DFT results

TiNiSn (space group F-43m), on the lattice of HfNiSn / SCAN / largest spin moment on one atom: 0.000 μB
PtCuAl3 (space group P3m1) / SevenNet-0 (machine-learned potential) / volume: 16 Å³/atom
zinc-blende SiGe, -0.5% biaxial strain in the (001) plane / DFT-r2SCAN / volume: 21 Å³/atom
antiperovskite Sr3NSb / HSE06@PBE / calculated smallest direct gap: 1.164 eV; vs observed: band gap = 1.15 eV (powder, diffuse reflectance)